Crystal  Space group  Functional  Result  observed
HfO(NO3)2 (hafnyl nitrate)  P2_1/m, monoclinic  r2SCAN+rVV10  theoretical smallest valence-to-conduction band separation at the same k-point 4.19 eV  -
TeO2 (tellurium dioxide)  Pbcn, orthorhombic  HSE06  theoretical smallest valence-to-conduction band separation at the same k-point 4.22 eV  TeO2 (alpha-TeO2 (paratellurite), P41212): smallest direct gap 3.79 eV (powder, diffuse reflectance spectroscopy)
V3Mg2O8  P6_3mc, hexagonal  HSE06  theoretical smallest valence-to-conduction band separation at the same k-point 2.41 eV; density 4.01 g/cm^3; ΔE vs. competing phases 79 meV/atom  -
Bi4Te5  R3m, rhombohedral  HSE06+D3  theoretical smallest valence-to-conduction band separation at the same k-point 0.56 eV; density 8.32 g/cm^3  -